Calculated properties

formula & symmetry & case & method & remark & result & experiment \\
\hline
SnCoRu$_{2}$ & F-43m & - & GGA-PBEsol & - & crystal density 10.95 g/cm3; average distance from each atom to its closest neighbor 2.655 Å; a 6.130 Å; average Ru-site bond length (8 nearest neighbors) 2.655 Å & - \\
NbHfSe$_{2}$Te$_{2}$ & C2/m & - & rev-vdW-DF2 & - & crystal density 7.397 g/cm3; average distance from each atom to its closest neighbor 2.701 Å; a 14.50 Å; length of lattice vector b 3.660 Å; c-axis lattice parameter 6.386 Å; lattice parameter β (conventional cell) 114.9 deg & - \\
Pb2CdSnTe4 & Imma & Imma order with 62% unlike pairs & r²SCAN & - & crystal density 7.386 g/cm3; average distance from each atom to its closest neighbor 3.145 Å; a 9.031 Å; length of lattice vector b 12.76 Å; c-axis lattice parameter 9.020 Å & - \\
TiTe$_{2}$ & Pa-3 & - & r2SCAN+D3(BJ) & - & crystal density 6.201 g/cm3; average distance from each atom to its closest neighbor 2.859 Å; a 6.873 Å; shortest interatomic distance involving Ti 2.859 Å & TiTe2 (hexagonal, P-3m1): density = 6.34 g/cm³ \\
AuCoTi$_{4}$ & P4/mmm & - & GGA-PBEsol & - & crystal density 8.178 g/cm3; average distance from each atom to its closest neighbor 2.674 Å; a 2.953 Å; c-axis lattice parameter 10.42 Å; average Au-site bond length (12 nearest neighbors) 2.871 Å & - \\
Fe$_{4}$CaSb$_{12}$ & Im-3 & antiferromagnetic order between adjacent (110) planes & GGA-PBEsol & - & crystal density 7.694 g/cm3; average distance from each atom to its closest neighbor 2.567 Å & - \\
Al$_{2}$ZnIr$_{2}$MnZr$_{2}$ & Fmm2 & - & r²SCAN & - & crystal density 9.968 g/cm3; average distance from each atom to its closest neighbor 2.684 Å; a 8.796 Å; length of lattice vector b 8.811 Å; c-axis lattice parameter 12.74 Å; average Zn-site bond length (14 nearest neighbors) 2.900 Å & - \\
CsRbCaFeH6 & P3m1 & - & HSE & - & crystal density 2.847 g/cm3; average distance from each atom to its closest neighbor 1.971 Å; a 6.287 Å; c-axis lattice parameter 5.458 Å; average Ca-site bond length (6 nearest neighbors) 2.239 Å & - \\
WO3 & P6322 & - & r²SCAN & - & crystal density 8.093 g/cm3; average distance from each atom to its closest neighbor 1.914 Å; a 4.926 Å; c-axis lattice parameter 4.527 Å; average W-site bond length (6 nearest neighbors) 1.914 Å & WO3 (P21/c): density = 7.16 g/cm³ (specific gravity) \\
SnAu$_{2}$ & Fm-3m & - & r²SCAN & doubtful & crystal density 12.76 g/cm3 & - \\
NiSc$_{2}$Li & P4/mmm & - & r²SCAN & - & crystal density 3.415 g/cm3; average distance from each atom to its closest neighbor 2.823 Å; a 3.194 Å; c-axis lattice parameter 7.412 Å; average Li-site bond length (12 nearest neighbors) 3.169 Å & - \\
CeTeF & P63/mmc & - & GGA-PBEsol & - & crystal density 7.161 g/cm3; average distance from each atom to its closest neighbor 2.692 Å; a 4.164 Å; c-axis lattice parameter 8.854 Å; average Te-site bond length (12 nearest neighbors) 3.268 Å & - \\
Sn$_{4}$S$_{3}$SeTe$_{4}$ & P3m1 & - & r2SCAN+rVV10 & - & crystal density 6.016 g/cm3; average distance from each atom to its closest neighbor 2.878 Å; a 3.925 Å; c-axis lattice parameter 24.01 Å; average Sn-site bond length (6 nearest neighbors) 2.901 Å & - \\
Cu$_{2}$LuYSi$_{2}$ & P-6m2 & - & GGA-PBEsol & - & crystal density 7.085 g/cm3; average distance from each atom to its closest neighbor 2.557 Å; a 4.085 Å; c-axis lattice parameter 14.50 Å; average Y-site bond length (12 nearest neighbors) 3.018 Å & - \\
Ga$_{6}$ScY & P4/mmm & - & r²SCAN & - & crystal density 6.359 g/cm3; average distance from each atom to its closest neighbor 2.901 Å; a 4.164 Å; c-axis lattice parameter 8.316 Å; average Ga-site bond length (12 nearest neighbors) 2.943 Å & - \\
orthorhombic W$_{3}$Al$_{2}$O$_{12}$ & - & - & r²SCAN & - & crystal density 5.055 g/cm3; average distance from each atom to its closest neighbor 1.781 Å; a 12.61 Å; length of lattice vector b 9.075 Å; c-axis lattice parameter 9.158 Å; average Al-site bond length (6 nearest neighbors) 1.887 Å & density = 5080 kg/m³ \\
Zn$_{2}$Mg$_{2}$S$_{3}$Se & R-3m & - & r²SCAN & - & crystal density 4.198 g/cm3; average distance from each atom to its closest neighbor 2.581 Å; a 3.675 Å; c-axis lattice parameter 35.97 Å; average Zn-site bond length (6 nearest neighbors) 2.596 Å & - \\
Zn$_{6}$S$_{5}$Se & P31m & - & r²SCAN & - & crystal density 4.357 g/cm3; average distance from each atom to its closest neighbor 2.341 Å; a 6.645 Å; c-axis lattice parameter 6.295 Å; average Zn-site bond length (4 nearest neighbors) 2.354 Å & - \\
SnMg$_{4}$SiO$_{8}$ & P3m1 & - & HSE & - & crystal density 3.914 g/cm3; average distance from each atom to its closest neighbor 1.854 Å; a 6.031 Å; c-axis lattice parameter 5.009 Å; average first-shell bond length around the Mg site 2.105 Å & - \\
Mn4HgS4Te & Cm & - & r²SCAN & - & crystal density 4.566 g/cm3; average distance from each atom to its closest neighbor 2.486 Å; a 13.64 Å; length of lattice vector b 4.156 Å; c-axis lattice parameter 10.07 Å; lattice parameter β (conventional cell) 120.5 deg & - \\
BaCuSeF & P4/nmm & - & GGA-PBEsol & - & crystal density 6.319 g/cm3; average distance from each atom to its closest neighbor 2.552 Å; a 4.168 Å; c-axis lattice parameter 9.039 Å; average Se-site bond length (4 nearest neighbors) 2.501 Å & a = 4.239, c = 9.122 Å \\
Ga$_{2}$Al$_{2}$In$_{3}$Sb$_{2}$As$_{5}$ & Cm & - & r²SCAN & - & crystal density 5.118 g/cm3; average distance from each atom to its closest neighbor 2.542 Å; a 18.46 Å; length of lattice vector b 4.226 Å; c-axis lattice parameter 10.38 Å; lattice parameter β (conventional cell) 112.1 deg & - \\
Ti$_{3}$S$_{4}$Te$_{2}$ & C2/m & - & r2SCAN+D3(BJ) & - & crystal density 4.239 g/cm3; average distance from each atom to its closest neighbor 2.456 Å; a 14.87 Å; length of lattice vector b 3.460 Å; c-axis lattice parameter 8.548 Å; lattice parameter β (conventional cell) 110.1 deg & - \\
Rb5AgO2Te & P4/mmm & - & r²SCAN & - & crystal density 3.745 g/cm3; average distance from each atom to its closest neighbor 2.666 Å; a 5.662 Å; c-axis lattice parameter 9.610 Å; average Rb-site bond length (2 nearest neighbors) 2.836 Å & - \\
SnTa$_{3}$C$_{4}$ & Pm & - & r²SCAN & - & crystal density 10.62 g/cm3; average distance from each atom to its closest neighbor 1.911 Å; a 4.733 Å; length of lattice vector b 2.870 Å; c-axis lattice parameter 8.280 Å; lattice parameter β (conventional cell) 99.48 deg & - \\
Cu$_{4}$LiS$_{4}$ & P-3m1 & - & r²SCAN & - & crystal density 4.535 g/cm3; average distance from each atom to its closest neighbor 2.260 Å; a 3.778 Å; c-axis lattice parameter 11.53 Å; average Li-site bond length (12 nearest neighbors) 2.828 Å & - \\
V$_{6}$Ti$_{2}$SiGe$_{3}$ & C2 & - & GGA-PBEsol & - & crystal density 6.360 g/cm3; average distance from each atom to its closest neighbor 2.466 Å; a 8.323 Å; length of lattice vector b 8.098 Å; c-axis lattice parameter 5.015 Å; lattice parameter β (conventional cell) 90.03 deg & - \\
IrRh$_{4}$La$_{2}$As$_{3}$ & P-4m2 & - & GGA-PBEsol & - & crystal density 10.09 g/cm3; average distance from each atom to its closest neighbor 2.612 Å; a 4.250 Å; c-axis lattice parameter 10.07 Å; average Ir-site bond length (4 nearest neighbors) 2.483 Å & - \\
VSn$_{3}$Se$_{3}$Te$_{5}$ & P3m1 & - & r2SCAN+rVV10 & - & crystal density 6.394 g/cm3; average distance from each atom to its closest neighbor 2.860 Å; a 3.918 Å; c-axis lattice parameter 25.05 Å; average Sn-site bond length (6 nearest neighbors) 2.977 Å & - \\
CdFeLa$_{2}$O$_{6}$ & R-3 & - & r²SCAN & - & crystal density 6.862 g/cm3; average distance from each atom to its closest neighbor 2.056 Å; a 5.807 Å; c-axis lattice parameter 13.47 Å; average Cd-site bond length (6 nearest neighbors) 2.240 Å & - \\
ZrK$_{3}$NaSe$_{2}$S$_{2}$ & Cmm2 & - & r²SCAN & - & crystal density 1.592 g/cm3; average distance from each atom to its closest neighbor 2.698 Å; a 9.636 Å; length of lattice vector b 12.39 Å; c-axis lattice parameter 7.924 Å; average K-site bond length (4 nearest neighbors) 3.236 Å & - \\
TiS$_{2}$ & P6$_{3}$mc & - & r2SCAN+rVV10 & - & crystal density 3.161 g/cm3; average distance from each atom to its closest neighbor 2.420 Å; a 3.414 Å; c-axis lattice parameter 11.66 Å; average Ti-site bond length (6 nearest neighbors) 2.421 Å & TiS2 (hexagonal, P-3m1): density = 3.22 g/cm³ \\